| crystal | symmetry | method | result | experiment |
|---|---|---|---|---|
| TaReS4 | P-6m2 | PBE+D3(BJ) | crystal density 7.649 g/cm3; mean NN distance 2.425 Å; a-axis lattice constant 3.265 Å; unit-cell parameter c 11.65 Å; ⟨dNN⟩ (Re site, 6-fold coordination) 2.393 Å | - |
| SnGeHf2O8 | Cmm2, no. 35 | PBE | crystal density 7.799 g/cm3; mean NN distance 2.002 Å; a-axis lattice constant 6.735 Å; b lattice parameter 6.744 Å; unit-cell parameter c 6.341 Å; ⟨dNN⟩ (Hf site, 6-fold coordination) 2.099 Å | - |
| WHfSi2O8 | Pm, no. 6 | PBE | crystal density 7.573 g/cm3; mean NN distance 1.877 Å; a-axis lattice constant 4.570 Å; b lattice parameter 2.826 Å; unit-cell parameter c 9.279 Å; cell angle beta (conventional cell) 90.80 degrees | - |
| ZrGe3O8 | C2/m, no. 12 | PBEsol | crystal density 5.909 g/cm3; mean NN distance 1.914 Å; a-axis lattice constant 8.989 Å; b lattice parameter 6.019 Å; unit-cell parameter c 4.543 Å; cell angle beta (conventional cell) 91.27 degrees | - |
| CsCl-type TiRh | - | PBE | crystal density 8.325 g/cm3; mean NN distance 2.693 Å; a-axis lattice constant 3.110 Å; ⟨dNN⟩ (Ti site, 8-fold coordination) 2.693 Å | a = 3.126 Å (CsCl type, 1273 K, X-ray diffraction); TiRh (phase not stated): density = 8.31 g/cm³ |
| MnCoFe6 | R-3m, no. 166 | PBEsol | crystal density 8.592 g/cm3; mean NN distance 2.412 Å; a-axis lattice constant 3.939 Å; unit-cell parameter c 19.37 Å; ⟨dNN⟩ (Fe site, 8-fold coordination) 2.415 Å | - |
| Be4Zn4S7Se | P3m1 | PBE | crystal density 3.525 g/cm3; mean NN distance 2.201 Å; a-axis lattice constant 3.666 Å; unit-cell parameter c 24.32 Å; ⟨dNN⟩ (Be site, 4-fold coordination) 2.189 Å | - |
| NiH | P42/mmc | PBEsol | crystal density 7.339 g/cm3; mean NN distance 1.641 Å; a-axis lattice constant 2.584 Å; unit-cell parameter c 4.045 Å; ⟨dNN⟩ (Ni site, 4-fold coordination) 1.641 Å | - |
| TlPbI3 | Pm-3m, no. 221 | PBEsol | crystal density 5.618 g/cm3; mean NN distance 3.337 Å; a-axis lattice constant 6.164 Å; ⟨dNN⟩ (Tl site, 12-fold coordination) 4.359 Å | TlPbI3 (Cmcm): density = 6.44 g/cm³ (X-ray density from unit cell) |
| Li4TeO5 | P-1, no. 2 | PBEsol | crystal density 4.267 g/cm3; mean NN distance 1.975 Å; a-axis lattice constant 5.111 Å; b lattice parameter 5.167 Å; unit-cell parameter c 7.767 Å; average distance from the Li site to its first coordination shell 2.130 Å | a = 5.098, b = 5.175, c = 7.749 Å (on the paper's own axes) |
| Cr3CuZn4 | Im-3m, no. 229 | PBE | crystal density 7.066 g/cm3; mean NN distance 2.638 Å; a-axis lattice constant 6.092 Å; ⟨dNN⟩ (Cr site, 8-fold coordination) 2.638 Å | - |
| BaSn2S3 | Cmcm, no. 63 | PBEsol | crystal density 4.477 g/cm3; mean NN distance 2.781 Å; a-axis lattice constant 10.47 Å; b lattice parameter 11.10 Å; unit-cell parameter c 6.010 Å; ⟨dNN⟩ (Sn site, 4-fold coordination) 2.813 Å | BaSn2S3 (β, orthorhombic): density = 5.055 g/cm³ (powder, calculated from X-ray cell) |